{"formula": "TiHf3S2Se6", "sg": "C2/m", "case": "neutral missing Hf atom (v_Hf) (next to 4 S and 2 Se), calculated in a cell of 36 atoms", "xc": "r2SCAN+D3(BJ)", "calculated maximum gap around the Fermi energy [eV]": 0.353, "calculated energy of the lowest unoccupied state relative to the highest occupied state [eV]": 0.000}
{"formula": "FrNaH2", "sg": "P4/nmm", "case": "neutral H interstitial, 32-atom cell", "xc": "DD-RSH-CAM", "remark": "doubtful: the cell's symmetry or starting geometry may have kept it from a lower structure", "calculated maximum gap around the Fermi energy [eV]": 2.826, "calculated energy of the lowest unoccupied state relative to the highest occupied state [eV]": 2.826, "net magnetic moment of the simulation cell (spin only) [Bohr magnetons]": 1, "max. atomic spin moment m_s [Bohr magnetons]": 0.776}
{"formula": "Ga5AlN3P3", "sg": "Cm", "xc": "HSE06 hybrid DFT", "calculated maximum gap around the Fermi energy [eV]": 0.934, "calculated energy of the lowest unoccupied state relative to the highest occupied state [eV]": 0.934}
{"formula": "HgCd3Mg2Te6", "sg": "P-4m2", "case": "neutral Mg interstitial (Mg_i), calculated in a cell of 24 atoms", "xc": "M05-2X", "calculated maximum gap around the Fermi energy [eV]": 2.201, "calculated energy of the lowest unoccupied state relative to the highest occupied state [eV]": 2.201}
{"formula": "CN", "sg": "Pnnm", "case": "C-site Co (Co_C), substituted fraction x = 1/16", "xc": "DD-RSH-CAM", "calculated maximum gap around the Fermi energy [eV]": 3.096, "calculated energy of the lowest unoccupied state relative to the highest occupied state [eV]": 3.096, "net magnetic moment of the simulation cell (spin only) [Bohr magnetons]": 1, "max. atomic spin moment m_s [Bohr magnetons]": 0.711}
{"formula": "TaRb3S2Se2", "sg": "Fmm2", "xc": "HSE06 hybrid DFT", "calculated maximum gap around the Fermi energy [eV]": 3.284, "calculated energy of the lowest unoccupied state relative to the highest occupied state [eV]": 3.284}
{"formula": "Y3MoO6", "sg": "R-3", "case": "Ti substituting for Y, 16.7% Ti", "xc": "HSE06 hybrid DFT", "remark": "doubtful", "calculated maximum gap around the Fermi energy [eV]": 2.571}
{"formula": "orthorhombic magnesium germanium nitride", "case": "N-site P (P_N) (site 2 of 2), substituted fraction x = 1/16", "xc": "HSE06 hybrid DFT", "calculated maximum gap around the Fermi energy [eV]": 3.411, "calculated energy of the lowest unoccupied state relative to the highest occupied state [eV]": 3.411, "expt.": "MgGeN2 (Pna21): band gap = 4.28 eV (film, optical transmittance)"}
{"formula": "Pb3O4", "sg": "P42/mbc", "xc": "HSE06 hybrid DFT", "calculated maximum gap around the Fermi energy [eV]": 2.094, "calculated energy of the lowest unoccupied state relative to the highest occupied state [eV]": 2.094, "expt.": "band gap = 2.14 eV (red lead)"}
{"formula": "Cr5NaSe8", "sg": "C2/m", "xc": "r2SCAN meta-GGA", "calculated maximum gap around the Fermi energy [eV]": 0.525, "calculated energy of the lowest unoccupied state relative to the highest occupied state [eV]": 0.525}
{"formula": "Ba2SrV2O8", "sg": "R-3m", "xc": "rSCAN", "calculated maximum gap around the Fermi energy [eV]": 4.180, "calculated energy of the lowest unoccupied state relative to the highest occupied state [eV]": 4.180}
{"formula": "Hf4SSe7", "sg": "P3m1", "xc": "DFT-LDA", "calculated maximum gap around the Fermi energy [eV]": 0.389, "calculated energy of the lowest unoccupied state relative to the highest occupied state [eV]": 0.389}
{"formula": "WMn3O6", "sg": "R3", "case": "neutral missing O atom (v_O) (site 2 of 2), calculated in a cell of 40 atoms", "xc": "evGW@r2SCAN", "calculated maximum gap around the Fermi energy [eV]": 2.611, "calculated energy of the lowest unoccupied state relative to the highest occupied state [eV]": 2.611}
{"formula": "Al8AsSb7", "sg": "P3m1", "case": "Sb-site Sn (Sn_Sb) (site 2 of 7), substituted fraction x = 1/21", "xc": "HSE06 hybrid DFT", "calculated maximum gap around the Fermi energy [eV]": 0.558, "calculated energy of the lowest unoccupied state relative to the highest occupied state [eV]": 0.000}
{"formula": "ZrAg2Rb2Se2Te2", "sg": "C2", "case": "neutral Te-on-Ag antisite (Te_Ag) (site 2 of 2), calculated in a cell of 36 atoms", "xc": "HSE06 hybrid DFT", "calculated maximum gap around the Fermi energy [eV]": 1.274, "calculated energy of the lowest unoccupied state relative to the highest occupied state [eV]": 0.428, "net magnetic moment of the simulation cell (spin only) [Bohr magnetons]": 1, "max. atomic spin moment m_s [Bohr magnetons]": 0.173}
{"formula": "scandium(III) sulfide (Sc2S3)", "sg": "Fddd", "case": "Sc-site Pd (Pd_Sc) (site 1 of 2), substituted fraction x = 1/16", "xc": "HSE06 hybrid DFT", "calculated maximum gap around the Fermi energy [eV]": 1.238, "calculated energy of the lowest unoccupied state relative to the highest occupied state [eV]": 1.238, "net magnetic moment of the simulation cell (spin only) [Bohr magnetons]": 1, "max. atomic spin moment m_s [Bohr magnetons]": 0.422, "expt.": "undoped Sc2S3 (Fddd): band gap = 2.78 eV"}